SnGeSi (C2/m), (001) surface plane, 16.0 Å film, hydrogen-capped / PBE+D3(BJ) / ionization potential: 4.56 eV
zinc-blende ZnS, (110) surface plane, 15.4 Å film / HSE06@PBE / ionization potential: 6.90 eV [experiment: ionisation energy 7.5 eV ((110) face, photoemission)]
WMoS3Te, sheet / DFT-PBEsol (remark: doubtful) / ionization potential: 5.95 eV
ScSb3Se2Te4, sheet / DFT-HSE06 (remark: doubtful) / ionization potential: 5.15 eV
LiNbS$_3$ (R3c), (11$\bar{2}$0) surface plane, 6.3 Å film / HSE06@PBE / ionization potential: 6.66 eV
In$_5$P$_3$Sb$_2$ (I$\bar{4}$m2), (100) surface plane, 6.5 Å film / DFT-r2SCAN / ionization potential: 4.83 eV
HfSnO$_4$ (Cmmm), (100) surface plane, 16.9 Å film / DFT-r2SCAN / ionization potential: 7.64 eV
BeO (P42/mnm), (100) surface, 11.5 Å film / WC / ionization potential: 6.68 eV
WMoTe$_4$ (C2/m), freestanding sheet, 1 layer / SCAN / ionization potential: 4.87 eV
Al$_3$GaN$_4$, freestanding sheet / DFT-PBE / ionization potential: 5.30 eV
wurtzite MgO (P6$_3$mc), (10$\bar{1}$0) surface plane, 5.7 Å film / DFT-HSE06 / ionization potential: 6.67 eV [experiment: MgO (Fm-3m): ionisation energy 6.7 eV (MIES)]
γ-P$_3$N$_5$, (100) surface plane, 5.2 Å film / PBE0@PBE / ionization potential: 7.97 eV